PBE+D3(BJ) gives beta-gallium(II) sulfide [P6₃/mmc] a volume of 21.5 Å³ per atom. In experiments on it, the volume is 21.57 Å³/atom (diffraction).

r2SCAN meta-GGA predicts that the N_C defect in zincblende germanium carbide (1 of 16 replaced) (remark: doubtful) has a net spin moment of the cell of 0.025 μB and a largest spin moment on one atom of 0.000 μB.

r2SCAN meta-GGA predicts that FeB-type titanium monosilicide(001) [Pnma] (5.0 Å thick) (remark: doubtful: it includes the strain energy of another functional's geometry) has a surface energy of 2.53 J/m².

PET-MAD-S 1.6 (machine-learned potential) gives Cs₂PdF₆ [Fm3̄m] a volume of 20.3 Å³ per atom. Experiment gives Cs2PdF6 (Fm-3m) a volume of 20.25 Å³/atom (diffraction).